DFT results

SevenNet-l3i5 (machine-learned potential) predicts that HfTa3O8 (Pmmm) has a K0 of 242 GPa.
EAM (force field) predicts that CoCu (P4/nmm) has a K0 of 136 GPa.
MACE-MPA-0 (machine-learned potential) predicts that CrFePtNi (Pmm2) has a K0 of 169 GPa.
PBE gives L12 ScIr3 a K0 of 246 GPa.
PET-MAD-S 1.6 (machine-learned potential) gives Sn2GeSi (P3m1) a K0 of 55 GPa.
MACE-MPA-0 (machine-learned potential) predicts that BeCuO2 (I-42d) has a K0 of 150 GPa.
PBEsol predicts that cubic GeSe has a K0 of 68 GPa. Experimentally, GeSe (Pnma) has a bulk modulus of 37.9 GPa.
PET-OMAD-S (machine-learned potential) gives rhombohedral BaTiO3 (R3m) a K0 of 114 GPa. In experiments on it, the bulk modulus is 124 GPa (rhombohedral perovskite, 175 K, high-pressure neutron powder diffraction).
PET-MAD-S 1.6 (machine-learned potential) predicts that Li3NbS4 (P-43m) has a K0 of 12 GPa.
SevenNet-l3i5 (machine-learned potential) predicts that CoNiCuAl (I-4m2) has a K0 of 196 GPa.
PBEsol predicts that YSbO4 (I4_1/amd) has a K0 of 131 GPa.
PET-OMat-S (machine-learned potential) predicts that Cd7ZnSe8 (P3m1) has a K0 of 46 GPa.
r2SCAN predicts that InSc2AlN4 (P2/m) has a K0 of 216 GPa.
PET-MAD-S 1.6 (machine-learned potential) gives GeSi2 (Imma) a K0 of 81 GPa.
MACE-MPA-0 (machine-learned potential) gives Ca2ZrSnO6 (P4/mmm) a K0 of 154 GPa.
PET-MAD-S 1.6 (machine-learned potential) predicts that Al3P2As (P3m1) has a K0 of 75 GPa.
PET-OMat-S (machine-learned potential) gives Sn2PbSeTe2 (P3m1) a K0 of 29 GPa.
PBEsol predicts that MgCd2ZnTe4 (P3m1) has a K0 of 41 GPa.
PET-MAD-S 1.6 (machine-learned potential) gives α-Sr3P2O8 a K0 of 97 GPa. As measured, it has a bulk modulus of 89.5 GPa (powder, room-temperature synchrotron XRD in multianvil press to 20 GPa).
PET-OMat-S (machine-learned potential) gives LuH2 (Fm-3m) (in the unit cell of LaH2) a K0 of 19 GPa.
PET-MAD-S 1.6 (machine-learned potential) predicts that La4SbBi3 (Pm-3m) has a K0 of 40 GPa.
PET-OMat-S (machine-learned potential) predicts that InGaAlN3 (P3m1) has a K0 of 153 GPa.
PET-OMat-S (machine-learned potential) gives LaSc2N3 (P-3m1) a K0 of 155 GPa.
PET-OMat-S (machine-learned potential) predicts that HfNb5 (P2/m) has a K0 of 149 GPa.